Calculated properties

At the DFT (PBE) level, PtK2Br4 (No. 123) ((001) in-plane biaxial strain of +2.4%, no out-of-plane cell relaxation) shows an average nearest-neighbor distance ⟨d_NN⟩ of 2.772 Å, a d_min(Br–first shell) of 2.469 Å and a maximum distance from Br to its first-shell neighbors of 2.469 Å.

According to DFT (LDA), CdZn4S5 (I-4m2) (on the lattice of CdZn4Se5) has an average nearest-neighbor distance ⟨d_NN⟩ of 2.437 Å and an average distance from the S site to its 4 nearest neighbors of 2.455 Å.

According to PBE+D3(BJ), SnZrHfS6 (No. 156) (with the lattice vectors of HfZrSnSe6) has an average nearest-neighbor distance ⟨d_NN⟩ of 2.593 Å and an average distance from the S site to its 3 nearest neighbors of 2.593 Å.

At the rev-vdW-DF2 level, GeBi4Te7 (No. 164) ((0001) in-plane biaxial strain of +3%, no out-of-plane cell relaxation) shows an average nearest-neighbor distance ⟨d_NN⟩ of 3.123 Å, a d_min(Bi–first shell) of 3.116 Å and a maximum distance from Bi to its first-shell neighbors of 3.322 Å.

At the DFT (PBE) level, ZrAl2SrO6 (No. 44) ((001) in-plane biaxial strain of +1.6%, no out-of-plane cell relaxation) shows an average nearest-neighbor distance ⟨d_NN⟩ of 1.988 Å, a d_min(Al–first shell) of 1.864 Å and a maximum distance from Al to its first-shell neighbors of 2.124 Å.

At the DFT (LDA) level, a two-dimensional structure of SnGeSeTe (uniaxially strained in-plane by +1.6%, normal to a shortest lattice vector, remaining dimensions unchanged) shows an average nearest-neighbor distance ⟨d_NN⟩ of 2.678 Å, a geometric thickness (center to center of the outermost atoms) of 2.779 Å, a d_min(Se–first shell) of 2.661 Å and a maximum distance from Se to its first-shell neighbors of 2.665 Å.

According to DFT (PBEsol), VTaO5 (No. 107) (with the lattice vectors of TaNbO5) has an average nearest-neighbor distance ⟨d_NN⟩ of 1.865 Å and an average distance from the V site to its 5 nearest neighbors of 1.856 Å.

According to DFT (PBEsol), Pb2HfSnO6 (Pmm2) (on the lattice of Pb2TiSnO6) has an average nearest-neighbor distance ⟨d_NN⟩ of 2.101 Å and an average distance from the Hf site to its 5 nearest neighbors of 2.007 Å.

According to DFT (r2SCAN), Zr3SnPb2O9 (No. 164) (with the lattice vectors of Pb2SnTi3O9) has an average nearest-neighbor distance ⟨d_NN⟩ of 2.122 Å and an average distance from the Zr site to its 6 nearest neighbors of 1.964 Å.

According to PBE+D3(BJ), WMoTa2S8 (P3m1) (-1.5% biaxial strain in the (0001) plane, other dimensions held) has an average nearest-neighbor distance ⟨d_NN⟩ of 2.424 Å, a d_min(S–first shell) of 2.404 Å and a maximum distance from S to its first-shell neighbors of 2.441 Å.

At the DFT (PBEsol) level, Zr3Hf2N5 (No. 12) ((010) in-plane biaxial strain of +2.4%, no out-of-plane cell relaxation) shows an average nearest-neighbor distance ⟨d_NN⟩ of 2.270 Å, a d_min(Hf–first shell) of 2.254 Å and a maximum distance from Hf to its first-shell neighbors of 2.296 Å.

According to DFT (PBEsol), 3R-CuScO2 ([11-20], [1-100] shear strain component = +0.75%) has an average nearest-neighbor distance ⟨d_NN⟩ of 1.890 Å, a d_min(O–first shell) of 1.817 Å and a maximum distance from O to its first-shell neighbors of 1.817 Å.

At the PBE+D3(BJ) level, TiSSe (No. 156) (with the lattice vectors of HfSSe) shows an average nearest-neighbor distance ⟨d_NN⟩ of 2.508 Å and an average distance from the Ti site to its 6 nearest neighbors of 2.537 Å.

At the DFT (PBE) level, SnNi4Lu (No. 216) ((001) in-plane biaxial strain of +1.5%, no out-of-plane cell relaxation) shows an average nearest-neighbor distance ⟨d_NN⟩ of 2.631 Å, a d_min(Ni–first shell) of 2.490 Å and a maximum distance from Ni to its first-shell neighbors of 2.516 Å.

At the DFT (PBE) level, Nb2W (No. 164) ((0001) in-plane biaxial strain of +1%, no out-of-plane cell relaxation) shows an average nearest-neighbor distance ⟨d_NN⟩ of 2.832 Å, a d_min(Nb–first shell) of 2.832 Å and a maximum distance from Nb to its first-shell neighbors of 2.844 Å.

At the PBE+D3(BJ) level, VAuO2 (No. 166) (+2.25% strain along the [0001] axis, no transverse cell relaxation) shows an average nearest-neighbor distance ⟨d_NN⟩ of 2.151 Å, a d_min(O–first shell) of 1.930 Å and a maximum distance from O to its first-shell neighbors of 1.930 Å.

At the DFT (LDA) level, TiWO5 (Amm2) (+1.6% uniaxial strain along [010], other dimensions held) shows an average nearest-neighbor distance ⟨d_NN⟩ of 1.882 Å, a d_min(W–first shell) of 1.819 Å and a maximum distance from W to its first-shell neighbors of 1.982 Å.

According to DFT (PBEsol), SnPb (No. 22) ((100) in-plane biaxial strain of +1%, no out-of-plane cell relaxation) has an average nearest-neighbor distance ⟨d_NN⟩ of 3.118 Å, a d_min(Pb–first shell) of 3.128 Å and a maximum distance from Pb to its first-shell neighbors of 3.248 Å.

According to DFT (PBEsol), SnZrHfGeO8 (No. 82) (with the lattice vectors of HfZrTiGeO8) has an average nearest-neighbor distance ⟨d_NN⟩ of 1.909 Å and an average distance from the Sn site to its 4 nearest neighbors of 1.968 Å.

According to DFT (PBEsol), L12 InPt3 ((111) in-plane biaxial strain of +1.6%, no out-of-plane cell relaxation) has an average nearest-neighbor distance ⟨d_NN⟩ of 2.838 Å, a d_min(In–first shell) of 2.838 Å and a maximum distance from In to its first-shell neighbors of 2.868 Å.

At the DFT (PBE) level, Al2Sc4YN7 (No. 107) ((100) in-plane biaxial strain of -2.4%, no out-of-plane cell relaxation) shows an average nearest-neighbor distance ⟨d_NN⟩ of 2.083 Å, a d_min(N–first shell) of 1.996 Å and a maximum distance from N to its first-shell neighbors of 2.372 Å.

At the DFT (PBE) level, AlGaN2 (R-3m) (on the lattice of ScGaN2) shows an average nearest-neighbor distance ⟨d_NN⟩ of 2.184 Å and an average distance from the Al site to its 6 nearest neighbors of 2.166 Å.

According to DFT (r2SCAN), HfNbN2 (Cm) (+2% biaxial strain in the (001) plane, other dimensions held) has an average nearest-neighbor distance ⟨d_NN⟩ of 2.221 Å, a d_min(N–first shell) of 2.189 Å and a maximum distance from N to its first-shell neighbors of 2.426 Å.

According to DFT (PBE), Pd6FeMn (No. 123) (with the lattice vectors of MnFeNi6) has an average nearest-neighbor distance ⟨d_NN⟩ of 2.508 Å and an average distance from the Pd site to its 12 nearest neighbors of 2.515 Å.

According to DFT (PBE), HgLu (No. 221) (with the lattice vectors of LuAu) has an average nearest-neighbor distance ⟨d_NN⟩ of 3.063 Å and an average distance from the Hg site to its 8 nearest neighbors of 3.063 Å.

According to DFT (PBEsol), Ru2PtNiAl4 (P4/mmm) (on the lattice of Co2PtNiAl4) has an average nearest-neighbor distance ⟨d_NN⟩ of 2.490 Å and an average distance from the Ru site to its 8 nearest neighbors of 2.492 Å.

According to DFT (PBEsol), HfTi3Si4 (Pm) (+2% biaxial strain in the (001) plane, other dimensions held) has an average nearest-neighbor distance ⟨d_NN⟩ of 2.530 Å, a d_min(Ti–first shell) of 2.578 Å and a maximum distance from Ti to its first-shell neighbors of 2.832 Å.

At the DFT (PBEsol) level, Li8SiGeO8 (No. 38) (+1.6% strain along the [010] axis, no transverse cell relaxation) shows an average nearest-neighbor distance ⟨d_NN⟩ of 1.816 Å, a d_min(Si–first shell) of 1.655 Å and a maximum distance from Si to its first-shell neighbors of 1.666 Å.

As measured, TeO2 (P42/mnm) has a = 4.799, c = 3.778 Å (diffraction). At the DFT (PBEsol) level, TeO2 (P42/mnm) shows an average nearest-neighbor distance ⟨d_NN⟩ of 2.156 Å, a lattice parameter a of 5.047 Å, a cell parameter along the c axis of 3.388 Å and a shortest interatomic distance involving Te of 2.156 Å.

According to PBE+D3(BJ), SnMgO3 (No. 99) (with the lattice vectors of MgGeO3) has an average nearest-neighbor distance ⟨d_NN⟩ of 1.947 Å and an average distance from the Sn site to its 5 nearest neighbors of 1.943 Å.

At the DFT (PBE) level, HfO2 (No. 136) (with the lattice vectors of VO2) shows an average nearest-neighbor distance ⟨d_NN⟩ of 1.923 Å and an average distance from the Hf site to its 6 nearest neighbors of 1.935 Å.

At the DFT (PBEsol) level, Ge5Si3C2 (No. 160) ((0001) in-plane biaxial strain of +3%, no out-of-plane cell relaxation) shows an average nearest-neighbor distance ⟨d_NN⟩ of 2.189 Å, a d_min(Si–first shell) of 2.214 Å and a maximum distance from Si to its first-shell neighbors of 2.425 Å.